Calculated properties

ordered Na₀.₇₅Li₀.₂₅S (space group P6̄m2) by GGA-PBEsol => cell parameter a 4.316 Å, unit-cell edge length c 10.17 Å, density 2.067 g/cm^3, average distance from each atom to its closest neighbor 2.474 Å, minimum distance from Li to its nearest neighbors 2.710 Å, longest Li–X distance (X = first-shell neighbor) 2.710 Å
Zn₄CdMgO₆ (space group Cm) by GGA-PBE => cell parameter a 12.21 Å, lattice parameter b 3.334 Å, unit-cell edge length c 7.907 Å, density 5.266 g/cm^3, average distance from each atom to its closest neighbor 2.009 Å, angle between the a and c axes of the conventional cell 104.4 degrees
MgS (space group P6₃mc), under uniaxial strain of -1% in the [11̄00] direction by GGA-PBE => cell parameter a 4.007 Å, unit-cell edge length c 19.69 Å, density 2.036 g/cm^3, average distance from each atom to its closest neighbor 2.459 Å, minimum distance from S to its nearest neighbors 2.456 Å, longest S–X distance (X = first-shell neighbor) 2.469 Å; vs experiment: unstrained MgS (cubic, Fm-3m): density = 2.68 g/cm³ (298 K)
Sn₂GaCo (space group Cmce) by GGA-PBE => cell parameter a 17.03 Å, lattice parameter b 6.081 Å, unit-cell edge length c 6.127 Å
ZnSiO₃ (space group Imm2), biaxially strained by -2.4% in the (100) plane by GGA-PBEsol => cell parameter a 2.789 Å, lattice parameter b 10.60 Å, unit-cell edge length c 5.727 Å, density 5.550 g/cm^3, average distance from each atom to its closest neighbor 1.801 Å, minimum distance from O to its nearest neighbors 1.728 Å; vs experiment: unstrained ZnSiO3 (ilmenite, R-3): density = 5.253 g/cm³ (X-ray density, powder X-ray diffraction)
NbTa₂Ge₆ (space group C222), biaxially strained by +1% in the (010) plane by GGA-PBEsol => cell parameter a 4.986 Å, lattice parameter b 8.510 Å, unit-cell edge length c 6.820 Å, density 10.22 g/cm^3, average distance from each atom to its closest neighbor 2.679 Å, minimum distance from Ta to its nearest neighbors 2.690 Å
Ru2CoNiSi8 (space group Cm), -1% uniaxial strain along [010] by GGA-PBEsol => cell parameter a 12.47 Å, lattice parameter b 3.726 Å, unit-cell edge length c 7.018 Å, density 5.564 g/cm^3, average distance from each atom to its closest neighbor 2.311 Å, minimum distance from Si to its nearest neighbors 2.256 Å
ordered Ba₀.₅Ca₀.₅CrO₃ (space group P4/mmm), biaxially strained by -1% in the (001) plane by GGA-PBEsol (remark: not the ground state) => cell parameter a 3.790 Å, unit-cell edge length c 7.647 Å, density 5.705 g/cm^3, average distance from each atom to its closest neighbor 2.042 Å, minimum distance from Ca to its nearest neighbors 2.619 Å, longest Ca–X distance (X = first-shell neighbor) 2.680 Å
TaBiBa₂O₆ (space group Pmm2) by GGA-PBE => cell parameter a 4.079 Å, lattice parameter b 8.041 Å, unit-cell edge length c 5.573 Å, density 6.910 g/cm^3, average distance from each atom to its closest neighbor 2.140 Å
hexagonal close-packed Cd by GGA-PBE => cell parameter a 3.035 Å, unit-cell edge length c 5.692 Å, density 8.220 g/cm^3, average distance from each atom to its closest neighbor 3.035 Å, minimum distance from Cd to its nearest neighbors 3.035 Å, longest Cd–X distance (X = first-shell neighbor) 3.342 Å; vs experiment: a = 2.97, c = 5.61 Å (hexagonal), density = 8650 kg/m³ (hcp, 293 K)
SnC (space group P63mc) by GGA-PBEsol => cell parameter a 3.551 Å, unit-cell edge length c 11.61 Å, density 6.845 g/cm^3, average distance from each atom to its closest neighbor 2.175 Å, minimum distance from Sn to its nearest neighbors 2.174 Å, longest Sn–X distance (X = first-shell neighbor) 2.182 Å
Sn₂TiGeO₈ (space group P1̄) by GGA-PBEsol => cell parameter a 4.674 Å, lattice parameter b 5.528 Å, unit-cell edge length c 5.546 Å, density 6.098 g/cm^3, average distance from each atom to its closest neighbor 1.939 Å
In₅Ag₇ (space group Imm2), under uniaxial strain of +0.8% in the [100] direction by GGA-PBEsol => cell parameter a 3.169 Å, lattice parameter b 27.75 Å, unit-cell edge length c 5.220 Å, density 9.617 g/cm^3, average distance from each atom to its closest neighbor 2.885 Å, minimum distance from Ag to its nearest neighbors 2.872 Å
fcc Cu by GGA-PBEsol => cell parameter a 3.567 Å, density 9.303 g/cm^3, average distance from each atom to its closest neighbor 2.522 Å; vs experiment: a = 3.6 Å (fcc, 298 K), density = 8.96 g/cm³ (fc cubic, 293 K)
beta-GaInO₃, biaxially strained by -1.5% in the (001) plane by GGA-PBEsol => cell parameter a 12.80 Å, lattice parameter b 3.184 Å, unit-cell edge length c 6.087 Å, density 6.356 g/cm^3, average distance from each atom to its closest neighbor 1.898 Å, minimum distance from O to its nearest neighbors 1.828 Å
FeSe, two-dimensional crystal by GGA-PBE (remark: doubtful) => cell parameter a 3.682 Å, average distance from each atom to its closest neighbor 2.301 Å, geometric thickness (center to center of the outermost atoms) 2.761 Å, minimum distance from Se to its nearest neighbors 2.301 Å, longest Se–X distance (X = first-shell neighbor) 2.301 Å
ZrMgF₆ (space group Fm3̄m), external pressure of 5 GPa by GGA-PBE => cell parameter a 7.902 Å, density 3.089 g/cm^3, average distance from each atom to its closest neighbor 1.955 Å, minimum distance from Mg to its nearest neighbors 1.948 Å, longest Mg–X distance (X = first-shell neighbor) 1.948 Å, volumetric strain -5.613 %
Ti₂CO (space group R3̄m) by GGA-PBEsol => cell parameter a 3.006 Å, unit-cell edge length c 15.02 Å, density 5.247 g/cm^3, average distance from each atom to its closest neighbor 2.111 Å, minimum distance from C to its nearest neighbors 2.080 Å, longest C–X distance (X = first-shell neighbor) 2.080 Å
FeBiLaScO₆ (space group R3), under uniaxial strain of -0.75% in the [0001] direction by r²SCAN (remark: not the ground state) => cell parameter a 5.690 Å, unit-cell edge length c 13.77 Å, density 7.027 g/cm^3, average distance from each atom to its closest neighbor 2.085 Å, minimum distance from Sc to its nearest neighbors 2.079 Å, longest Sc–X distance (X = first-shell neighbor) 2.111 Å
Ni₄Nb₅P₄ (space group I4/m) by GGA-PBE => cell parameter a 9.990 Å, unit-cell edge length c 3.534 Å; vs experiment: a = 9.93, c = 3.524 Å
Ca6As2Cl3Br3 (space group Pmmm) by GGA-PBEsol => cell parameter a 5.723 Å, lattice parameter b 5.836 Å, unit-cell edge length c 11.56 Å, density 3.167 g/cm^3, average distance from each atom to its closest neighbor 2.865 Å
VTi₃Si₄ (space group Pmmm) by GGA-PBEsol => cell parameter a 3.503 Å, lattice parameter b 4.179 Å, unit-cell edge length c 7.522 Å, density 4.628 g/cm^3, average distance from each atom to its closest neighbor 2.557 Å
CdSnO2 (space group P4mm), at 4.5 GPa by r²SCAN+rVV10 => cell parameter a 3.843 Å, unit-cell edge length c 4.099 Å, density 7.217 g/cm^3, average distance from each atom to its closest neighbor 2.167 Å, minimum distance from Sn to its nearest neighbors 2.144 Å, longest Sn–X distance (X = first-shell neighbor) 2.144 Å
PdIrTi₂Si₄ (space group Pm), under uniaxial strain of -1.5% in the [010] direction by r²SCAN => cell parameter a 4.779 Å, lattice parameter b 3.839 Å, unit-cell edge length c 6.436 Å, density 7.247 g/cm^3, average distance from each atom to its closest neighbor 2.455 Å, minimum distance from Ir to its nearest neighbors 2.390 Å